{"compound": "VW₂", "space_group": "I4/mmm, No. 139", "method": "optB88-vdW", "mean atomic volume [Å3/atom]": 15}
{"compound": "Rb2CdZnF6", "space_group": "Fm-3m", "method": "DFT-PBEsol", "mean atomic volume [Å3/atom]": 15}
{"compound": "K2TeO4", "space_group": "I4/mmm", "method": "SevenNet-l3i5 (machine-learned potential)", "mean atomic volume [Å3/atom]": 16, "lab value": "K2TeO4 (Pnma): volume = 18.52 Å³/atom (diffraction)"}
{"compound": "Al₉Ca₂La", "space_group": "R-3m, No. 166", "method": "PET-OMat-S (machine-learned potential)", "mean atomic volume [Å3/atom]": 21}
{"compound": "Al₂MgPdPt₂Zr₃", "space_group": "Amm2, No. 38", "method": "PET-OMat-S (machine-learned potential)", "mean atomic volume [Å3/atom]": 18}
{"compound": "Mg₃NiO₄", "space_group": "Pm-3m, No. 221", "system": "uniaxial strain ∥ [110]: +1.5%", "method": "DFT-r2SCAN", "mean atomic volume [Å3/atom]": 9}
{"compound": "B4N2PAs", "space_group": "P3m1", "system": "at 6 GPa", "method": "DFT-PBEsol", "mean atomic volume [Å3/atom]": 9}
{"compound": "PbO", "space_group": "P42/mnm", "method": "DFT-HSE06", "mean atomic volume [Å3/atom]": 20, "lab value": "PbO (P4/nmm): volume = 19.68 Å³/atom (77 K, diffraction)"}